Simulation summary

cubic Ba₂O₆SnTi in Fm3̄m, cubic (uniaxial strain ε = -1% along [001]) was studied in rigid-ion Morse (force field), where its energy difference ΔE with respect to the unstrained lattice equals 0.704 meV per atom and its tension-positive uniaxial stress equals -1.704 GPa.
Within WC, hexagonal YZn₅ in P6/mmm, hexagonal is found to have an electronic density of states near the Fermi level (within about 0.2 eV) of 0.315 states/eV per atom.
Within r2SCAN meta-GGA, monoclinic K₂NbO₆Sb in Pm, monoclinic (remark: doubtful) is found to have a directional harmonic mean hole mass ⟨1/m_h*⟩⁻¹ of 1.269 m0.
Within DFT (PBEsol), PaIr3 in Pm-3m is found to have an electronic density of states near the Fermi level (within about 0.2 eV) of 0.466 states/eV per atom and an average Fermi velocity of 6.362 10⁵ m/s.
monoclinic Fe₆GeZn in P2/m, monoclinic was studied in DFT (PBE), where its magnetic moment equals 1.73 μB per atom.
tetragonal Co₈Nb₃Ti in P4̄m2, tetragonal was studied in DFT (PBEsol), where its electronic density of states near the Fermi level (within about 0.4 eV) equals 1.473 states/eV per atom.
Within DFT (PBEsol), Hf2NbVO8 in Cmm2 is found to have a formation energy from the elements of -3.08 eV per atom.
tetragonal ordered Hf₀.₅Zr₀.₅O₂ in P4̄m2, tetragonal (uniaxial strain ε = +1% along [001]) was studied in HSE06@PBE, where its computed min. direct gap equals 6.368 eV.
Within WC, cubic VZn₃ in Pm3̄m, cubic is found to have an atomic volume of 13.2 Å^3/atom. In the lab, it shows a volume of 14.24 Å³/atom (diffraction).
Within DFT (PBEsol), cubic AlCoCuNi in F4̄3m, cubic (remark: not the ground state) is found to have a formation energy from the elements of -0.16 eV per atom.
Within GLLB-SC, PI3 in P63 is found to have a conduction-band effective mass of 1.21 m0.
Within vdW-DF-cx, 1T-S₂Sn (remark: without LO-TO splitting) is found to have a highest optical phonon frequency at Γ of 328 1/cm. Experiment gives S2Sn (P-3m1) a highest zone-centre phonon of 339 cm⁻¹ (single crystal, room-temperature far-infrared reflectivity).
Within r2SCAN meta-GGA, monoclinic ordered W₀.₂₅Mo₀.₇₅N in C2/m, monoclinic (uniaxial strain ε = +1.5% along [010]) is found to have an atomic volume of 10.1 Å^3/atom.
trigonal ordered Mg₀.₅Zn₀.₅O in P3m1, trigonal (shear strain of +3% between the [11̄00] and [112̄0] directions) was studied in DFT (PBE), where its lowest q = 0 optical phonon frequency ν_opt (minus sign if imaginary) equals 126.8 1/cm.
Within DFT (PBEsol), MnAgAl2 in P4/mmm is found to have a magnetic moment of 0.51 μB per atom.
orthorhombic InSb in Pmmn, orthorhombic (uniaxial strain ε = -3% along [010]) was studied in DFT (PBE), where its longest Sb bond length in the first coordination shell equals 3.643 Å and its mean strain normal to the load axis equals 1.777 %.
Within DFT (PBEsol), orthorhombic AsNa in P2₁2₁2₁, orthorhombic (pressure: 2 GPa) (remark: doubtful: the cell may not be fully relaxed) is found to have a b lattice parameter of 6.027 Å and a c of 10.21 Å.
monoclinic MnTe₃Zn₂ in Cm, monoclinic was studied in DFT (PBE), where its min. Te–1NN distance equals 2.676 Å and its longest Te bond length in the first coordination shell equals 2.723 Å.
Within DFT (PBE), tetragonal Fe₃Mn₂Ni₄Pd in P4mm, tetragonal (uniaxial strain ε = +1% along [110]) is found to have an atomic volume of 12.3 Å^3/atom.
Within GFN1-xTB (tight binding), trigonal ordered W₀.₅Mo₀.₅Se₂ in P3̄m1, trigonal (under biaxial strain of +3% in the (0001) plane) is found to have a computed min. direct gap of 0.978 eV. In the lab, unstrained W0.5Mo0.5Se2 (alloy, P63/mmc) shows a smallest direct gap of 1.6 eV (80 K, reflectance).
Within PET-OMat-S (machine-learned potential), Y3Sc2InN6 in Cm (remark: without LO-TO splitting) is found to have a highest optical phonon frequency at Γ of 590 1/cm.
Within HSE06@PBE, SnSi3O8 in R3m (on the lattice of GeSi3O8) is found to have a computed min. direct gap of 5.782 eV.
Within HSE06@PBE, a 2D sheet of Bi₂Te₃ (uniaxial strain of +2% parallel to the shortest primitive vector) is found to have a VBM depth below vacuum of 5.62 eV.
Within DFT (PBEsol), monoclinic ordered CdS₀.₅Se₀.₅ in Pm, monoclinic (uniaxial strain ε = -1.5% along [100]) is found to have a directional harmonic mean hole mass ⟨1/m_h*⟩⁻¹ of 0.239 m0, an energy difference ΔE with respect to the unstrained lattice of 0.958 meV per atom and a tension-positive uniaxial stress of -0.669 GPa.